{"formula": "Hf₃Ni/a-Al₂O₃ stack", "xc": "DFT (r2SCAN)", "remark": "a learned potential made the glass", "work function of the parted electrode [eV]": 3.49, "unrelaxed work of separation [J/m²]": 3.64}
{"formula": "CaHI", "sg": "P4/nmm, No. 129", "xc": "r2SCAN+rVV10", "volume [Å³ per atom]": 23.4, "expt.": "volume 24.70 Å³/atom (diffraction)"}
{"formula": "Ru3Rh on amorphous ZrO2", "xc": "DFT (r2SCAN)", "remark": "a learned potential made the glass; this method failed a lab check: effective work function on HfO₂", "effective work function [eV]": 4.48}
{"formula": "ZrSSe on WTeS", "xc": "r2SCAN+rVV10 with HSE06 band edges", "electron barrier from the lower sheet into the upper [eV]": -0.541}
{"formula": "cubic C(100)/Ca₂SiO₄(110) stack, coincidence cell 4", "xc": "r2SCAN+rVV10 with HSE06 band edges", "valence offset (film less substrate) [eV]": -1.06, "conduction offset (film less substrate) [eV]": -1.69}
{"formula": "Pm-3m YPt3(111) on Pm-3m LaMg(111)", "xc": "r2SCAN+rVV10", "work of separation [J/m²]": 3.44, "shortest distance across [Å]": 2.63, "contact potential [eV]": 0.851}
{"formula": "Sb₂S₃(100)/InP(100) interface", "xc": "r2SCAN+rVV10", "interface dipole [eV]": -0.305}
{"formula": "β-Al₀.₂₅In₀.₅Ga₁.₂₅O₃–β-Al₀.₅In₀.₂₅Ga₁.₂₅O₃ heterointerface on β-Ga₂O₃(010)", "xc": "a dielectric-dependent hybrid + spin-orbit coupling", "electron barrier from the first layer into the second [eV]": 0.535, "calculated first layer's gap [eV]": 4.58, "calculated second layer's gap [eV]": 5.17}
{"formula": "cubic SrZrO₃(100)/Sr₃Sn₂O₇(100) interface", "xc": "r2SCAN+rVV10", "work of separation [J/m²]": 2.83, "shortest distance across [Å]": 2.09, "interface dipole [eV]": 1.05}
{"formula": "P3121 BiPO4(10-10) on F-43m AlSb(110)", "xc": "r2SCAN+rVV10", "shortest distance across [Å]": 1.77, "interface dipole [eV]": 0.624}
{"formula": "PrH₂(110) on a c-BN(110) substrate", "xc": "r2SCAN+rVV10 with HSE06 band edges", "remark": "this method failed a lab check: a barrier's change between two metals on one substrate; 4f levels left out", "electron barrier [eV]": 1.86, "hole barrier [eV]": 3.93}
{"formula": "Cu(111)/CaPtF₆(011̄2) interface, coincidence cell 2", "xc": "r2SCAN+rVV10", "shortest distance across [Å]": 2.05, "interface dipole [eV]": -0.644}
{"formula": "I4/mmm MoSi2(001) on Cmcm CaSO4(010)", "xc": "r2SCAN+rVV10 with HSE06 band edges", "remark": "this method failed a lab check: a barrier's change between two metals on one substrate", "electron barrier [eV]": 3.19, "hole barrier [eV]": 5.02}
{"formula": "P4/nmm BiOF(001) on C2/c BiVO4(010)", "xc": "r2SCAN+rVV10 with HSE06 band edges", "valence offset (film less substrate) [eV]": -0.0792, "conduction offset (film less substrate) [eV]": 0.985}
{"formula": "InSe/In2Se3-down van der Waals heterostructure", "xc": "r2SCAN+rVV10 with HSE06 band edges", "electron barrier from the lower sheet into the upper [eV]": -0.0858}
{"formula": "GaAs₁₋ₓSbₓ (x = 0.75)–In₀.₁₈₇₅Al₀.₂₅Ga₀.₅₆₂₅As₀.₃₁₂₅Sb₀.₆₈₇₅ heterointerface on GaAs₀.₂₅Sb₀.₇₅(001)", "xc": "HSE06 + spin-orbit coupling", "electron barrier from the first layer into the second [eV]": 0.103, "hole barrier from the first layer into the second [eV]": 0.0811, "calculated first layer's gap [eV]": 0.570, "calculated second layer's gap [eV]": 0.755}